First-principles data

Formula & Symmetry & System & Theory & Remark & Result & expt. \\
\hline
rock salt MoC & - & using the NbC cell parameters & PW91 & without LO-TO splitting & ω_max(Γ) 261 cm-1 & - \\
hexagonal MoNbS4 & P-6m2, hexagonal & biaxially strained by -1.2% in the (0001) plane & LDA & - & average DOS within approximately ±0.2 eV of the Fermi level 0.413 states/eV per atom; strain energy 4.637 meV per atom; average in-plane stress (tensile positive) -3.435 GPa & - \\
2H-WS2 & P63/mmc, hexagonal & -2.25% uniaxial strain parallel to [11-20] & GFN1-xTB (tight binding) & doubtful: it relaxed to a cell whose proportions differ from the given one's by over 8% & hole eff. mass (directional harmonic avg.) 0.677 mₑ; strain energy 5.680 meV per atom; σ (uniaxial, tension positive) -4.875 GPa & WS2 (single layer, P63/mmc): hole mass = 0.4 m_e (monolayer, film, 110 K, ARPES) \\
monoclinic Sc5YN6 & P2/m, monoclinic & - & PBEsol & - & average Y-site bond length (6 nearest neighbors) 2.330 Å & - \\
WS3 & P4/ncc & - & r²SCAN & - & ρ_calc 4.617 g/cm^3; ⟨dNN⟩ 2.199 Å; cell parameter a 5.814 Å; cell length c 11.92 Å; mean radius of the first coordination shell around the sulfur site 2.272 Å & - \\
rhombohedral Te3MoO12 & R-3, rhombohedral & - & PET-OMAD-S (machine-learned potential) & - & VRH shear modulus G 82.96 GPa; Young's modulus (Voigt–Reuss–Hill average) 196.1 GPa; C11 207.7 GPa; C12 26.47 GPa; C13 74.29 GPa; C33 160.1 GPa & - \\
tetragonal TiRuIrAl & P4mm, tetragonal & biaxially strained by +1.2% in the (110) plane & MACE-MPA-0 (machine-learned potential) & - & mean atomic volume 14.4 Å³ per atom & - \\
zinc-blende ZnS & F-43m & +1% uniaxial strain along [110], other dimensions held & PBE+D3(BJ) & - & calculated smallest valence-to-conduction band gap at the same k-point 2.103 eV & unstrained ZnS (β, F-43m): band gap = 3.6 eV (0 K) \\
MnZnSe2 & P-6m2 & - & MACE-MPA-0 (machine-learned potential) & - & formation enthalpy -0.45 eV atom⁻¹ & - \\
tetragonal GeSn3O4 & P4mm, tetragonal & - & HSE06@PBE & - & calculated smallest valence-to-conduction band gap at the same k-point 2.339 eV & - \\
trigonal TiPbCSn & P3m1, trigonal & - & PBEsol & - & average DOS within approximately ±0.2 eV of the Fermi level 0.780 states/eV per atom; largest local magnetic moment (spin contribution) 0.970 Bohr magnetons & - \\
orthorhombic WMoGeSi3 & Amm2, orthorhombic & - & PBE & - & average DOS within approximately ±0.2 eV of the Fermi level 0.116 states/eV per atom & - \\